| Crystal | Space group | System | experiment | Theory | Remark | Result |
|---|---|---|---|---|---|---|
| rhombohedral AlSe (aluminum monoselenide) | R-3m | - | - | r²SCAN+D3(BJ) | - | ΔE (vs. R3m phase) 5.44 meV atom⁻¹ |
| tetragonal CuSrSi$_3$ | I4mm | - | - | hybrid DFT (HSE06) | - | density of states within about 0.2 eV of the Fermi energy 0.162 states/eV per atom |
| tetragonal ZrO$_2$ (zirconia) | P4$_2$/nmc | +3% uniaxial strain along [100] | - | DFT (r2SCAN) | - | E$_{strained}$ − E$_{unstrained}$ 7.052 meV atom⁻¹; σ (uniaxial, tension positive) 6.736 GPa |
| MgHg3S2Te2 | R3m | - | - | PET-OMAD-S (machine-learned potential) | without LO-TO splitting | highest optical phonon frequency at Γ 273 cm-1 |
| tetragonal ZrY$_2$P$_3$ | I4/mmm | - | - | DFT (r2SCAN) | - | formation energy from the elements -1.74 eV atom⁻¹ |
| AgLaCu | P4/nmm | - | - | MS0 | - | density of states within about 0.2 eV of the Fermi energy 0.861 states/eV per atom |
| monoclinic HfAg$_2$Cs$_2$Se$_2$S$_2$ | C2 | - | - | DFT (r2SCAN) | - | hole conductivity effective mass (directional harmonic mean) 0.871 m_0; maximum phonon frequency at Γ (simulation cell) 356.1 cm-1; formation energy referenced to the C222 phases of Cs$_2$Ag$_2$HfSe$_4$ and Cs$_2$Ag$_2$HfS$_4$ 1.034 meV atom⁻¹ |
| rhombohedral WRb$_3$O$_3$F$_3$ | R3 | +4.5% shear strain between [1-100] and [11-20] | - | r²SCAN+D3(BJ) | - | relative permittivity ε$_r$ (electronic contribution, averaged over directions) 2.410; orientationally averaged refractive index in the long-wavelength limit 1.553 |
| Mo8NbW | P-1 | on the lattice of Mo8CrW | - | DFT (PBEsol) | - | lowest q = 0 optical phonon frequency ν$_{opt}$ (minus sign if imaginary) 153.4 cm-1 |
| monoclinic GaIn$_2$AlO$_4$F$_4$ | Cm | - | - | HISS+SOC | doubtful: the cell and its end members may not have kept one structure | formation energy referenced to the P3m1 phases of AlGa$_3$O$_4$F$_4$ and AlIn$_3$O$_4$F$_4$ 25.90 meV atom⁻¹ |
| cubic NbZrBa$_2$O$_6$ | Fm-3m | at 2 GPa | - | DFT (r2SCAN) | - | density of states within about 0.2 eV of the Fermi energy 0.217 states/eV per atom |
| cubic AgCaP | F-43m | - | AgCaP (P-62m): volume 19.93 Å³/atom (diffraction) | PET-OMat-S (machine-learned potential) | - | mean atomic volume 22.3 Å³ per atom |
| wurtzite cadmium sulfide | - | -0.5% uniaxial strain along [1-100] | CdS (F-43m): highest zone-centre phonon 246 cm⁻¹ (film, 4.1 nm, 100 K, in situ resonant Raman) | DFT (r2SCAN) | without LO-TO splitting | highest optical phonon frequency at Γ 297 cm-1 |
| tetragonal InAgHf$_2$ | P4/mmm | - | - | DFT (r2SCAN) | - | ab-plane ρ × λ 10.23 10⁻¹⁶ Ω m²; out-of-plane (c-axis) ρλ product 18.74 10⁻¹⁶ Ω m² |
| tetragonal TaTi$_2$Sb | P4/mmm | - | - | optB88-vdW | - | mean atomic volume 18.4 Å³ per atom |
| rhombohedral AlGaO$_2$ | R-3m | -1.2% uniaxial strain along [1-100] | - | DFT (PBEsol) | without LO-TO splitting | highest optical phonon frequency at Γ 702 cm-1 |
| trigonal Al$_3$InP$_2$Sb$_2$ | P3m1 | - | - | DFT (r2SCAN) | - | lowest q = 0 optical phonon frequency ν$_{opt}$ (minus sign if imaginary) 45.03 cm-1 |
| W2IrPt | Pmm2 | - | - | DFT (PBEsol) | without LO-TO splitting | highest optical phonon frequency at Γ 192 cm-1 |
| MgS2 | Pa-3 | - | - | DFT (r2SCAN) | - | formation energy from the elements -1.14 eV atom⁻¹ |
| palmierite-type barium orthovanadate | - | - | - | DFT (r2SCAN) | without LO-TO splitting | highest optical phonon frequency at Γ 872 cm-1 |
| tetragonal Tl$_2$MgSiS$_4$ | I-42m | - | - | DFT (PBEsol) | - | hole conductivity effective mass (directional harmonic mean) 0.613 m_0; VRH shear modulus G 10.04 GPa; polycrystalline Young's modulus (Hill) 27.48 GPa; elastic modulus C$_{11}$ 55.43 GPa; elastic modulus C$_{12}$ 19.04 GPa |
| antiperovskite Mn4N | Pm-3m | - | - | hybrid DFT (HSE06) | without LO-TO splitting | highest optical phonon frequency at Γ 554 cm-1 |
| CeFeGe3 | I4mm | at 5 GPa | - | DFT (r2SCAN) | - | ΔV/V -4.117 % |
| Cd3Zn3S2Te4 | Cm | +1.5% biaxial strain in the (001) plane, other dimensions held | - | PET-OMAD-S (machine-learned potential) | - | lowest q = 0 optical phonon frequency ν$_{opt}$ (minus sign if imaginary) 24.86 cm-1 |